CsRbBrI (space group P4/mmm) by optB88-vdW => cell volume per atom 50.1 Å³/atom
SnMgO2 (space group P2_1/m) by PBEsol => cell volume per atom 15.9 Å³/atom
Ge4SSeTe2 (space group Fmm2) by HSE06 => cell volume per atom 25.1 Å³/atom
Nb3CoNi2Si3 (space group P3m1) by PBEsol => cell volume per atom 14.8 Å³/atom
LuMn2Si2 (space group I4/mmm) by r2SCAN => cell volume per atom 15.3 Å³/atom
HfZrV2Se2Te6 (space group Pm) by rev-vdW-DF2 => cell volume per atom 26.1 Å³/atom
Sc5Co4Pd (space group P4/mmm), -2% biaxial strain in the (001) plane by N12 => cell volume per atom 14.8 Å³/atom
La4ScSbSe2 (space group P2/m) by r2SCAN => cell volume per atom 31.3 Å³/atom
CsRb2CoO4 (space group I-4m2) by r2SCAN => cell volume per atom 20.6 Å³/atom
Zr3GeP (space group Cmcm) by HSE06 => cell volume per atom 19.9 Å³/atom
V2Pt3S6Se4 (space group P3m1) by r²SCAN+D3(BJ) => cell volume per atom 19.4 Å³/atom
Mg3ZnSeS2Te (space group Pmm2), Pmm2-type order, 29% pairs of dissimilar atoms by HSE06 => cell volume per atom 25.1 Å³/atom
stannite Cu2ZnGeTe4, biaxial ε∥ = +0.5%, (110) plane by PET-OMAD-S (machine-learned potential) => cell volume per atom 26.9 Å³/atom
Pt2NiAg3 (space group C2/m) by HSE06 => cell volume per atom 15.4 Å³/atom
Ni2SiO4 (nickel orthosilicate) (space group Fd-3m), biaxial ε∥ = +1%, (001) plane by MACE-MPA-0 (machine-learned potential) => cell volume per atom 9.7 Å³/atom; vs expt.: unstrained Ni2SiO4 (Fd-3m): volume = 9.30 Å³/atom (293 K, diffraction)
CuAsN2 (space group P1) by PBEsol => cell volume per atom 11.6 Å³/atom
Pd2In3 (space group P-3m1), biaxial ε∥ = +1.2%, (0001) plane by PBEsol => cell volume per atom 20.0 Å³/atom
Bi3S4 (space group R-3m) by vdW-DF3-opt2 => cell volume per atom 26.0 Å³/atom
C3H12InN (space group R3m), under an applied pressure of 3 GPa by SCAN+rVV10 => cell volume per atom 8.4 Å³/atom
YMnCuP2 (space group I-4m2) by PBEsol (remark: not the ground state) => cell volume per atom 14.3 Å³/atom
SrCuZnAs2 (space group I-4m2) by PBEsol => cell volume per atom 19.8 Å³/atom
CaBiF6 (space group R-3) by SevenNet-l3i5 (machine-learned potential) (remark: doubtful) => cell volume per atom 22.0 Å³/atom
Y2Pt6Al (space group C2/m), biaxial ε∥ = +0.75%, (001) plane by PBEsol => cell volume per atom 17.7 Å³/atom
Zr2AgNi3In2 (space group P-4m2), uniaxial strain ε = +3% along [001] by PBEsol => cell volume per atom 16.1 Å³/atom
Bi4S3 (space group R-3m) by rev-vdW-DF2 => cell volume per atom 28.5 Å³/atom
Sc4SiGeS2 (space group Cmmm) by PBEsol => cell volume per atom 18.6 Å³/atom
Hf3NbO8 (space group P-4m2), biaxial ε∥ = -0.75%, (001) plane by MS2 => cell volume per atom 10.7 Å³/atom
Sr4SeTe3 (space group Cmmm), uniaxial strain ε = -2.4% along [100] by r2SCAN => cell volume per atom 35.6 Å³/atom
Fe2Pt (space group P-3m1) by HSE12 => cell volume per atom 14.0 Å³/atom
Ba2Pd3As3 (space group Immm) by HSE06 => cell volume per atom 22.6 Å³/atom
Pt7Ni5 (space group Pmm2), biaxial ε∥ = -2%, (010) plane by r2SCAN (remark: doubtful) => cell volume per atom 13.4 Å³/atom
Sc2Hf2CoIrCu2 (space group P-4m2) by r2SCAN => cell volume per atom 16.4 Å³/atom